Simulation summary

crystal  space group  system  observed  functional  remark  result
C4H10N2O4  P212121  P = 4 GPa  C4H10N2O4 (P212121) at ambient pressure: volume 8.11 Å³/atom (diffraction)  r2SCAN+D3(BJ)  -  volume 6.9 Å³/atom
W7Nb  P4/mmm  +3.6% [110] uniaxial strain  -  LDA  -  density of states within about 0.2 eV of the Fermi level 0.401 states/eV per atom
Al2In2NAs3  Pmm2  +2% [001] uniaxial strain  -  PBEsol  -  theoretical band gap 0.00 eV
SiO2  C2/m  -  SiO2 (amorphous): electron mass 0.5 m_e (film, tunnelling effective mass, thermally grown thin oxide, Fowler-Nordheim tunnelling)  SOGGA  -  mean electron mass 0.43 m_e
C22H12S2  P21  sheared by +3% between the [010] and [100] axes  -  rVV10  doubtful: the cells may differ in a second way, such as a distortion that only some of them made, so their differences needn't come from the stated change  mean electron mass 1.52 m_e
ZnB2O4 (zinc metaborate)  I4/m  -  -  mTASK  -  mean electron mass 0.68 m_e
tetragonal double perovskite strontium iron niobate  -  -  -  optPBE-vdW  not the ground state; doubtful  volume 12.4 Å³/atom
BaGeBr6  Fm-3m  -  -  SOGGA  -  energy of formation -1.09 eV/atom
ZnCoSr3O6  R-3c  spin polarization neglected  -  EV93  -  density of states within about 0.4 eV of the Fermi level 0.627 states/eV per atom
AgC2N3 (silver(I) dicyanamide)  Pnma  P = 4 GPa  -  r2SCAN  -  theoretical smallest direct gap 3.649 eV
Ni2MnRhSe8  C2/m  P = 2 GPa  -  HSE06  not the ground state  theoretical band gap 0.00 eV
InBr (indium monobromide)  Cmcm  (010) biaxial strain, ε = -4.5%  -  PBEsol  -  longest distance from Br to its first shell of neighbours 3.108 Å; strain normal to the (010) plane 4.727 %
SrSiS3  Pm-3m  -  -  vdW-DF2  -  theoretical band gap 0.00 eV
Ni2Ru4Lu5Y  I4/mmm  P = 3 GPa  -  HSE06  -  density of states within about 0.4 eV of the Fermi level 0.352 states/eV per atom
AlRuNi2C  P4/mmm  -  -  MACE-MPA-0 (machine-learned potential)  -  volume 11.4 Å³/atom
Cu4AgIr2Ru  R-3m  -  -  PBEsol  -  theoretical band gap 0.00 eV
Al3GaIn3N7  R3m  -  -  PET-OMAD-S+D3(BJ) (machine-learned potential)  -  bulk modulus 167 GPa
SnMgPb3Se5  R-3m  R-3m site ordering, fraction of unlike pairs = 0%  -  PBEsol  -  density of states within about 0.4 eV of the Fermi level 0.052 states/eV per atom; energy relative to the R3m order -4.217 meV/atom
monoclinic gallium sesquisulfide  Cc  sheared by +1.12% between the [001] and [010] axes  -  PBEsol  -  energy relative to the unstrained cell 0.214 meV/atom; shear stress 0.283 GPa
AgAu2Y3Cd2Mg  Amm2  Amm2 site ordering, fraction of unlike pairs = 33%  -  PBEsol  -  energy of formation -0.61 eV/atom
Al7Cu4Co  Cmm2  P = 8 GPa  -  r2SCAN  -  lattice constant a 4.568 Å; lattice constant b 8.205 Å; lattice constant c 8.321 Å; density 5.346 g/cm³; mean distance to the nearest neighbour 2.366 Å; shortest distance from Cu to its first shell of neighbours 2.284 Å
PdIr6Sn4  P3m1  -  -  r2SCAN  doubtful: it includes the strain energy of another functional's geometry  energy of formation 0.02 eV/atom
C16H28N2S2Zn  C2  -  -  HSE06+D3  -  mean distance from the S site to its first shell of neighbours 1.706 Å
InGeP  P3m1  +1.5% biaxial strain in the (0001) plane, other dimensions held  -  SG4  -  energy relative to the unstrained cell 4.829 meV/atom; mean in-plane stress, positive in tension 2.179 GPa